Crystal; Space group; Case; observed; Functional; Remark; Result
MgCdGe2O6; Pmn21; -; -; PET-OMAD-S (machine-learned potential); -; cell volume per atom 9.8 A^3/atom
CdMgSSe; Pmm2; -; -; r²SCAN; -; "ρ_calc 4.007 g/cm3; average nearest-neighbor distance ⟨dNN⟩ 2.512 Å; length of lattice vector a 4.173 Å; unit-cell parameter b 4.194 Å; lattice parameter c 5.866 Å; average distance from the Cd site to its 4 nearest neighbors 2.601 Å"
CdHgSSe; R3m; -3% isotropic strain within the (0001) plane; -; GGA-PBEsol; -; strain perpendicular to the (0001) plane 2.809 %
Co2Ni2SiGe3; Pm; -; -; PET-OMat-S (machine-learned potential); without LO-TO splitting; highest optical phonon frequency at Γ 374 cm-1
TiMoS3Se; P3m1; [11-20] axis strained uniaxially by -1%; -; GFN1-xTB (tight binding); doubtful: it relaxed to a cell whose proportions differ from the given one's by over 8%; "strain-induced change in total energy 0.578 meV per atom; tension-positive uniaxial stress -1.095 GPa"
Ti2V2Si3Ge; Pm; -1.2% uniaxial strain along [100]; -; MACE-MPA-0 (machine-learned potential); -; cell volume per atom 14.1 A^3/atom
ThSn3; Pm-3m; keeping the ThRh3 lattice; -; GGA-PBEsol; doubtful; "density of states within about 0.2 eV of the Fermi energy 0.621 states/eV per atom; average Fermi velocity 6.095 10⁵ m/s"
Co2ZrSi2; I4/mmm; [110] axis strained uniaxially by -0.75%; -; GGA-PBEsol; without LO-TO splitting; highest optical phonon frequency at Γ 515 cm-1
Ga3TeSeS; -; 2D sheet, both in-plane lattice constants changed by +3%; -; r²SCAN; -; conduction band minimum below the vacuum level 4.21 eV
1T-SnSe2; P-3m1; -; smallest direct gap 1.62 eV (CdI2 type (C6), direct transition, optical absorption); DFT-LDA; doubtful: the gap is so narrow that the bands may be crossed or inverted; calculated lowest direct bandgap 0.336 eV
YGa2N3; Immm; -; -; GGA-PBEsol; -; electron effective mass 0.12 m0
La2Mn2O3Se2; I4/mmm; [100] axis strained uniaxially by -1%; -; GGA-PBEsol; -; magnetic moment per atom 0.00 μ_B/atom
ordered Sn0.5Ge0.5Se; R-3m; [1-100] axis strained uniaxially by +0.75%; -; GGA-PBE; -; "strain-induced change in total energy 0.282 meV per atom; tension-positive uniaxial stress 0.522 GPa"
InSbCl3I3; P3; -; -; r2SCAN+D3(BJ); -; electron effective mass 0.73 m0
Zr3Ag; Pm-3m; -; -; GGA-PBE; without LO-TO splitting; highest optical phonon frequency at Γ 188 cm-1
AgPb2; P6/mmm; -; -; LAK; doubtful: it includes the strain energy of another functional's geometry; ΔEf 0.24 eV/atom
CSi3; Pmma; -; -; GGA-PBE; -; "ρ_calc 2.534 g/cm3; average nearest-neighbor distance ⟨dNN⟩ 2.118 Å; length of lattice vector a 3.698 Å; unit-cell parameter b 3.351 Å; lattice parameter c 10.18 Å; average distance from the C site to its 4 nearest neighbors 1.997 Å"
FeSbTe4; P2/m; -; -; rev-vdW-DF2; -; average distance from the Sb site to its 6 nearest neighbors 3.009 Å
LaScSi2O7; C2; -; -; GGA-PBEsol; -; calculated lowest direct bandgap 4.821 eV
Ag6GaSb; P-6m2; -; -; GGA-PBE; -; ΔEf 0.01 eV/atom
YCo2Ge2; I4/mmm; -; -; r²SCAN; -; density of states within about 0.2 eV of the Fermi energy 0.483 states/eV per atom
Ba4Y2ScAlSe10; Cm; -; -; PET-OMat-S (machine-learned potential); -; cell volume per atom 30.5 A^3/atom
α-gallia; R-3c; [0001] axis strained uniaxially by +2%; unstrained Ga2O3 (C2/m): volume 10.44 Å³/atom (273 K, diffraction); GGA-PBEsol; -; cell volume per atom 9.8 A^3/atom
MoCoSi4; R-3m; -; -; MACE-MPA-0 (machine-learned potential); -; cell volume per atom 14.0 A^3/atom